Simulation summary

Task: estimate the DFT-r2SCAN result for Ag substituting for Cd (site 4 of 4) in Cd4ZnS5 (Cm) (1 in 12).
Answer: length of lattice vector a 7.033 Å, lattice parameter b 4.061 Å, lattice parameter c 16.98 Å, mean distance between the dopant and its 4 nearest neighbours 2.498 Å and volumetric strain based on volume per atom -0.725 %

Q: What does DFT-PBEsol give for ReFeP (Pnma, orthorhombic)?
A: The length of lattice vector a is 5.695 Å, the lattice parameter b is 3.731 Å, the lattice parameter c is 6.514 Å, the calculated density is 13.10 g/cm3, the mean NN distance is 2.201 Å and the shortest interatomic contact is 2.151 Å.
Measurements on it find a = 5.509, b = 3.688, c = 6.714 Å (powder X-ray diffraction, on the paper's own axes).

Task: estimate the DFT-r2SCAN result for Ir substituting for Co (next to 6 Co, 3 Cu and 3 Ni) in Co4NiCu2 (R3m) (6.25% Ir).
Answer: length of lattice vector a 2.484 Å, lattice parameter c 43.70 Å, mean distance between the dopant and its 12 nearest neighbours 2.527 Å and volumetric strain based on volume per atom 1.573 %

Task: estimate the DFT-r2SCAN result for SrBiBS4 (C2/m, monoclinic).
Answer: length of lattice vector a 14.46 Å, lattice parameter b 6.200 Å, lattice parameter c 7.598 Å, calculated density 4.345 g/cm3, mean NN distance 2.190 Å and lattice parameter β (conventional cell) 102.2 °

Q: What does DFT-r2SCAN give for Hg-site Ga (site 1 of 2) in MgHg2Zn2Te5 (R3m, rhombohedral) (on 1 of 8 sublattice sites)?
A: The length of lattice vector a is 4.499 Å, the lattice parameter c is 55.21 Å, the mean distance between the dopant and its 4 nearest neighbours is 2.708 Å and the volumetric strain based on volume per atom is -0.114 %.

Task: estimate the DFT-HSE06 result for Ag2Ga2SSe3 (C2, monoclinic).
Answer: length of lattice vector a 12.35 Å, lattice parameter b 6.004 Å, lattice parameter c 5.923 Å, calculated density 5.347 g/cm3, mean NN distance 2.412 Å and lattice parameter β (conventional cell) 118.0 °

Q: What does r2SCAN+D3(BJ) give for SnSSe (P3m1)?
A: The length of lattice vector a is 3.742 Å and the lattice parameter c is 24.40 Å.

Q: What does DFT-r2SCAN give for BaTiAs2O8 (C2/m, monoclinic)?
A: The length of lattice vector a is 8.373 Å, the lattice parameter b is 5.444 Å and the lattice parameter c is 7.820 Å.

Q: What does DFT-r2SCAN give for Te-site Cl in Cu2CdSiS2Te2 (C2, monoclinic) (on 1 of 8 sublattice sites)?
A: The length of lattice vector a is 12.07 Å, the lattice parameter b is 5.861 Å, the lattice parameter c is 5.920 Å, the mean distance between the dopant and its 4 nearest neighbours is 3.042 Å and the volumetric strain based on volume per atom is 0.919 %.

Task: estimate the DFT-r2SCAN result for Br substituting for Ge in half-Heusler TiPtGe (F-43m) (1 in 8).
Answer: length of lattice vector a 5.995 Å, mean distance between the dopant and its 4 nearest neighbours 2.710 Å and volumetric strain based on volume per atom 2.410 %

Task: estimate the DFT-PBEsol result for La-site Sr in La2RhPt3Si4 (C222, orthorhombic) (on 1 of 6 sublattice sites).
Answer: length of lattice vector a 5.917 Å, lattice parameter b 5.995 Å, lattice parameter c 9.957 Å, mean distance between the dopant and its 16 nearest neighbours 3.245 Å and volumetric strain based on volume per atom 0.045 %

Task: estimate the DFT-r2SCAN result for Rh-site Ag in LaRhSn2 (R-3m, rhombohedral) (on 1 of 8 sublattice sites).
Answer: length of lattice vector a 4.511 Å, lattice parameter c 16.89 Å, mean distance between the dopant and its 6 nearest neighbours 2.825 Å and volumetric strain based on volume per atom 0.945 %

Task: estimate the DFT-r2SCAN result for LuMoO4 (C2/c, monoclinic).
Answer: length of lattice vector a 6.884 Å, lattice parameter b 10.85 Å and lattice parameter c 5.022 Å

Task: estimate the DFT-r2SCAN result for Mg4Pd5Au4 (P-1).
Answer: length of lattice vector a 4.056 Å, lattice parameter b 7.472 Å and lattice parameter c 7.478 Å

Task: estimate the DFT-HSE06 result for In3GaAl3N7 (Cm, monoclinic).
Answer: length of lattice vector a 14.36 Å, lattice parameter b 3.278 Å and lattice parameter c 8.028 Å

Task: estimate the r2SCAN+D3(BJ) result for SbSe2 (C2/m, monoclinic).
Answer: length of lattice vector a 11.30 Å, lattice parameter b 4.024 Å and lattice parameter c 7.940 Å